{"formula": "silicon diselenide (SiSe2)", "sg": "#72", "case": "-1.2% uniaxial strain along [001]", "expt.": "SiSe2 (Ibam): a = 5.76, b = 6.03, c = 9.76 Å (diffraction, on the paper's own axes); unstrained SiSe2 (Ibam): density = 3.65 g/cm³", "xc": "PBE+D3(BJ)", "c [angstrom]": 5.770, "density [g/cc]": 3.872, "nearest-neighbor distance averaged over all atoms [angstrom]": 2.295, "shortest center-to-vertex distance in the Se coordination polyhedron [angstrom]": 2.295, "distance from selenium to the furthest atom in its first coordination sphere [angstrom]": 2.295, "average lateral strain [%]": 0.155}
{"formula": "Pb2NbZrO6", "sg": "P4/mmm", "case": "+1% biaxial strain in the (001) plane", "xc": "CHGNet 0.3.0 (machine-learned potential)", "E(ε) − E(0) [meV/atom]": 2.954, "average in-plane stress (tensile positive) [GPa]": 3.124}
{"formula": "BiO6Pb2Sc", "sg": "#38", "xc": "DFT (PBE)", "volume per atom [Å³/atom]": 15.2}
{"formula": "TiSiN2O", "sg": "Cm", "xc": "PBE0", "computed band gap Eg [eV]": 4.20}
{"formula": "ζ′-Au5Sn", "xc": "PW91", "DOS within ~0.2 eV of EF [states/eV per atom]": 0.282}
{"formula": "hcp Pd", "sg": "P63/mmc", "xc": "DFT (PBE)", "lowest optical-branch frequency at the BZ center (negative for an imaginary mode) [cm^-1]": 64.43}
{"formula": "Eu2STe", "sg": "P4/mmm", "xc": "SCAN", "magnetization M [μB per atom]": 3.50}
{"formula": "C3Ge4Si7", "sg": "#160", "case": "-2% biaxial strain in the (0001) plane", "xc": "DFT (PBE)", "remark": "doubtful", "E(ε) − E(0) [meV/atom]": 5.763}
{"formula": "arsenic pentafluoride (AsF5)", "sg": "#87", "xc": "DFT-LDA", "computed band gap Eg [eV]": 3.69}
{"formula": "Si8TaW3", "sg": "#139", "xc": "DFT (PBE)", "DOS within ~0.4 eV of EF [states/eV per atom]": 0.229, "shear modulus (VRH average) [GPa]": 163.4, "VRH Young's modulus [GPa]": 388.5, "C11 [GPa]": 448.7, "C12 [GPa]": 54.05, "C13 [GPa]": 94.54}
{"formula": "Sn5GePb4", "sg": "Imm2", "xc": "PET-MAD-S 1.6 (machine-learned potential)", "lowest optical-branch frequency at the BZ center (negative for an imaginary mode) [cm^-1]": 22.63}
{"formula": "TiGeO4", "sg": "Cmmm", "xc": "MACE-MPA-0 (machine-learned potential)", "volume per atom [Å³/atom]": 10.2}
{"formula": "AlH6LiNa2", "sg": "#225", "case": "+2% uniaxial strain along [110], other dimensions held", "xc": "HSE06@PBE", "computed min. direct gap [eV]": 3.846}
{"formula": "CsCl-type CoFe", "expt.": "saturation moment per atom = 2.42 μB (magnetization)", "xc": "revPBE", "magnetization M [μB per atom]": 2.25}
{"formula": "Co3PtSi2Ti2", "sg": "#6", "xc": "r2SCAN meta-GGA", "density [g/cc]": 8.501, "nearest-neighbor distance averaged over all atoms [angstrom]": 2.373, "a [angstrom]": 5.040, "lattice constant b [angstrom]": 3.900, "c [angstrom]": 5.218, "lattice angle β of the conventional cell [degrees]": 94.24}
{"formula": "TaZr2C3", "sg": "P-6m2", "xc": "r2SCAN meta-GGA", "DOS within ~0.4 eV of EF [states/eV per atom]": 0.235}
{"formula": "indium arsenide (InAs)", "sg": "#205", "expt.": "InAs (F-43m): shear modulus = 28 GPa, Young's modulus = 76 GPa (polycrystal), Poisson's ratio = 0.28 (polycrystal)", "xc": "RPBE", "shear modulus (VRH average) [GPa]": 23.71, "VRH Young's modulus [GPa]": 60.23, "C11 [GPa]": 75.42, "C12 [GPa]": 27.77, "C44 [GPa]": 23.64, "Voigt-Reuss-Hill Poisson ratio ν_VRH": 0.270}
{"formula": "CoNiGeSi", "sg": "Pmm2", "case": "+0.8% uniaxial strain along [001]", "xc": "DFT (PBEsol)", "DOS within ~0.2 eV of EF [states/eV per atom]": 0.522, "mean carrier speed at the Fermi energy [10⁵ m/s]": 3.146, "E(ε) − E(0) [meV/atom]": 0.712, "tension-positive uniaxial stress [GPa]": 2.345}
{"formula": "HfS8Zr3", "sg": "#111", "case": "at 1.5 GPa", "xc": "DFT (PBE)", "volume strain εV [%]": -1.468}
{"formula": "Ta2Nb3N5", "sg": "R-3m", "case": "at 20 GPa", "xc": "DFT (PBE)", "DOS within ~0.2 eV of EF [states/eV per atom]": 0.427}
{"formula": "O12S3Sn2", "sg": "#148", "case": "-3% biaxial strain in the (0001) plane", "xc": "rev-vdW-DF2", "volume per atom [Å³/atom]": 14.5}
{"formula": "Al3As3B2P2", "sg": "#160", "case": "-3% biaxial strain in the (11-20) plane", "xc": "MACE-MPA-0 (machine-learned potential)", "volume per atom [Å³/atom]": 18.1}
{"formula": "CaGa4", "sg": "I4/mmm", "case": "on the lattice of NaGa4", "xc": "DFT (PBE)", "computed band gap Eg [eV]": 0.00}
{"formula": "LuO7Si2Y", "sg": "#12", "xc": "DFT (PBEsol)", "volume per atom [Å³/atom]": 12.8}
{"formula": "B6Cr2Th", "sg": "#71", "case": "-1% uniaxial strain along [001]", "xc": "SevenNet-l3i5 (machine-learned potential)", "E(ε) − E(0) [meV/atom]": 1.033, "tension-positive uniaxial stress [GPa]": -3.463}
{"formula": "HfS2Se2Sn", "sg": "#156", "case": "+2% biaxial strain in the (0001) plane, other dimensions held", "xc": "optB88-vdW", "E(ε) − E(0) [meV/atom]": 8.560, "average in-plane stress (tensile positive) [GPa]": 2.634}
{"formula": "O6TiY3", "sg": "#189", "case": "+2.25% biaxial strain in the (0001) plane", "xc": "HSE06 hybrid DFT", "largest single-site spin moment (m_max) [Bohr magnetons]": 0.726}
{"formula": "MnRhTi2", "sg": "#123", "xc": "DFT (PBEsol)", "density [g/cc]": 7.821, "nearest-neighbor distance averaged over all atoms [angstrom]": 2.569, "a [angstrom]": 2.986, "c [angstrom]": 6.037, "average of the 8 shortest interatomic distances from the Rh site [angstrom]": 2.651}
{"formula": "Hg7SSeTe5", "sg": "#8", "xc": "PET-OMAD-S (machine-learned potential)", "volume per atom [Å³/atom]": 32.2}
{"formula": "yttrium tantalate (YTaO4)", "sg": "#115", "expt.": "YTaO4 (M' monoclinic, P2/c): formation enthalpy = -2067 kJ/mol (powder, 298 K, oxide melt solution calorimetry with literature oxide enthalpies)", "xc": "WC", "remark": "doubtful: it includes the strain energy of another functional's geometry", "formation energy per atom [eV/atom]": -3.25}
{"formula": "AsMnSbV", "sg": "#156", "xc": "PET-OMat-S (machine-learned potential)", "C44 [GPa]": 90.32, "Voigt-Reuss-Hill Poisson ratio ν_VRH": 0.266, "polycrystalline longitudinal elastic wave velocity vl [km/s]": 4.113, "transverse acoustic velocity vT in polycrystalline form [km/s]": 2.323, "elastic Debye temperature θD [K]": 293.0}
{"formula": "indium monosulfide (InS)", "case": "two-dimensional structure, +1.5% uniaxial strain in its plane, at right angles to a shortest lattice vector", "xc": "DFT (PBEsol)", "remark": "doubtful", "hole eff. mass (directional harmonic avg.) [m_0]": 3.297}